Calculated properties

According to r2SCAN+U ΔSCF, scaled to measurement, Li8Ba3Ca3Si4N12 [P2] has an estimated E_abs (Ce³⁺, lowest 4f→5d) of 2.13 eV.

According to r2SCAN+U ΔSCF, scaled to measurement, RbBa2Sr2Ca2H5S4 [#68] (site: Sr) has an estimated E_abs (Ce³⁺, lowest 4f→5d) of 2.97 eV.

At the r2SCAN+U ΔSCF, scaled to measurement level, NaBa4Lu3H6O6 [P21/c] shows an estimated E_abs (Ce³⁺, lowest 4f→5d) of 2.06 eV.

According to PBEsol ΔSCF, scaled to measurement, LiBaMgSiN3 [C2/m] has an estimated E_abs (Ce³⁺, lowest 4f→5d) of 2.87 eV.

At the PBEsol ΔSCF, scaled to measurement level, Ba6Ca6Mg(CO3)13 [R3] shows an estimated E_abs (Ce³⁺, lowest 4f→5d) of 3.53 eV.

According to r2SCAN+U ΔSCF, scaled to measurement, Cs2NaGdHF5 [#107] has an estimated E_abs (Ce³⁺, lowest 4f→5d) of 3.42 eV.

According to r2SCAN+U ΔSCF, scaled to measurement, Gd3ScO6 [Cmc21] has an estimated E_abs (Ce³⁺, lowest 4f→5d) of 2.45 eV.

At the r2SCAN+U ΔSCF, scaled to measurement level, Gd4Lu2Al9SiO23N [#5] shows an estimated E_abs (Ce³⁺, lowest 4f→5d) of 2.10 eV.

At the r2SCAN+U ΔSCF, scaled to measurement level, La3ScO6 [#148] shows an estimated E_abs (Ce³⁺, lowest 4f→5d) of 3.03 eV.

According to PBEsol ΔSCF, scaled to measurement, Sr3MgHfSi3O12 [#206] has an estimated E_abs (Ce³⁺, lowest 4f→5d) of 2.61 eV.

At the r2SCAN+U ΔSCF, scaled to measurement level, hingganite YBeSiO4(OH) shows an estimated E_abs (Ce³⁺, lowest 4f→5d) of 3.63 eV.

At the PBEsol ΔSCF, scaled to measurement level, olivine-type Ca2SiS4 shows an estimated E_abs (Ce³⁺, lowest 4f→5d) of 2.78 eV.